## Sc3Al5O12 (Ia-3d)
r2SCAN0, of the electrons alone, at long wavelengths results
double refraction: 0.000
refraction index: 1.834

## cubic calcium fluoride
r2SCAN, of the electrons alone, at long wavelengths results
double refraction: 0.000
refraction index: 1.483
measured: refractive index = 1.43 (mean index); CaF2 (Fm-3m): size of the birefringence = 0.0025 (evaporated film, from columnar microstructure, optic axis normal to film)

## cubic spinel germanium nitride
r2SCAN, of the electrons alone, at long wavelengths results
double refraction: 0.000
refraction index: 2.512
measured: refractive index = 2.4 (Brillouin scattering combined with laser ultrasonics)

## rhombohedral VK2Te3O12 (R-3m)
HSE06, on the structure from r2SCAN, of the electrons alone, at long wavelengths results
double refraction: 0.120
refraction index: 1.926

## trigonal Sn2ZrO6 (P-31m)
r2SCAN, of the electrons alone, at long wavelengths results
double refraction: 0.056
refraction index: 2.081

## zinc oxide (ZnO)
r2SCAN, of the electrons alone, at long wavelengths results
double refraction: 0.015
refraction index: 2.091
measured: size of the birefringence = 0.016 (zincite, at 589 nm, natural crystal, 99.63% ZnO), refractive index = 2 (wurtzite, 300 K)

## barium tungstate-II
r2SCANh, of the electrons alone, at long wavelengths results
double refraction: 0.083
refraction index: 1.957
measured: BaWO4 (I41/a): refractive index = 1.84

## K3SbS3 (P213)
r2SCAN, of the electrons alone, at long wavelengths results
double refraction: 0.000
refraction index: 1.923

## c-indium oxide
r2SCAN, of the electrons alone, at long wavelengths results
double refraction: 0.000
refraction index: 2.079
measured: refractive index = 2.08 (cubic, Tl2O3 type, at 589.3 nm)

## Cs2HfF6 (P-3m1)
r2SCAN0, of the electrons alone, at long wavelengths results
double refraction: 0.021
refraction index: 1.464

## orthorhombic TaBiCaO5 (Pbca)
r2SCANh, of the electrons alone, at long wavelengths results
double refraction: 0.013
refraction index: 2.056

## orthorhombic GaSb3O6 (Cmc21)
r2SCANh, of the electrons alone, at long wavelengths results
double refraction: 0.248
refraction index: 2.079

## orthorhombic Au2SrSiSe4 (C2221)
r2SCAN, of the electrons alone, at long wavelengths results
double refraction: 0.446
refraction index: 2.749

## β-strontium orthosilicate (P21/c)
HSE06, of the electrons alone, at long wavelengths results
double refraction: 0.025
refraction index: 1.724
measured: refractive index = 1.7275 (at 589 nm, least principal value, immersion)

## tetragonal Bi3Ba4KO (I4/mcm)
r2SCANh, of the electrons alone, at long wavelengths results
double refraction: 0.020
refraction index: 2.708

## ZnGaPS (R3m)
HSE06+D3, of the electrons alone, at long wavelengths results
double refraction: 0.055
refraction index: 2.613

## orthorhombic PdCa2H4 (Pnma)
HSEsol, of the electrons alone, at long wavelengths results
double refraction: 0.068
refraction index: 2.445

## CuZn2GaS4 (I-42m)
r2SCANh, of the electrons alone, at long wavelengths results
double refraction: 0.018
refraction index: 2.412

## orthorhombic Mo2Ca3O7 (Cmc21)
PBEsol+U, on the structure from r2SCAN, of the electrons alone, at long wavelengths results
double refraction: 0.258
refraction index: 2.417

## cubic strontium aluminum niobate (Sr2AlNbO6) (Fm-3m)
r2SCANh, of the electrons alone, at long wavelengths results
double refraction: 0.000
refraction index: 2.014

## monoclinic DyO2H2Br (P21/m)
r2SCANh, of the electrons alone, at long wavelengths results
double refraction: 0.080
refraction index: 1.867

## tetragonal InCu2BS4 (I-4)
B3LYP, of the electrons alone, at long wavelengths results
double refraction: 0.015
refraction index: 2.574

## orthorhombic Al5As3S3 (Pmm2)
HSEsol, of the electrons alone, at long wavelengths results
double refraction: 0.084
refraction index: 2.455

## trigonal kalsilite (AlKSiO4)
HSE06, of the electrons alone, at long wavelengths results
double refraction: 0.004
refraction index: 1.516
measured: AlKSiO4 (kaliophilite): size of the birefringence = 0.005 (single crystal, at 589 nm), refractive index = 1.532 (at 589 nm)

## monoclinic MgCu2SiSe2S2 (C2)
r2SCAN, of the electrons alone, at long wavelengths results
double refraction: 0.113
refraction index: 2.568

## tetragonal GaZn2AgSe4 (I-42m)
r2SCANh, of the electrons alone, at long wavelengths results
double refraction: 0.010
refraction index: 2.560

## triclinic V4SrO10 (P-1)
HSE06, on the structure from r2SCAN+U, of the electrons alone, at long wavelengths results
double refraction: 0.371
refraction index: 2.120

## ZnIn2SnP4 (I-4)
r2SCAN, of the electrons alone, at long wavelengths results
double refraction: 0.006
refraction index: 3.185

## monoclinic (CH7N4)2(C3H2N8) (P21)
r2SCAN, of the electrons alone, at long wavelengths results
double refraction: 0.173
refraction index: 1.600

## melilite-type strontium magnesium disilicate
r2SCAN, of the electrons alone, at long wavelengths results
double refraction: 0.013
refraction index: 1.647

## monoclinic Ti2Sc2O7 (C2/m)
PBE0, of the electrons alone, at long wavelengths results
double refraction: 0.089
refraction index: 1.980

## rhombohedral Ga7Li2 (R3m)
r2SCAN, of the electrons alone, at long wavelengths results
double refraction: 0.235
refraction index: 5.094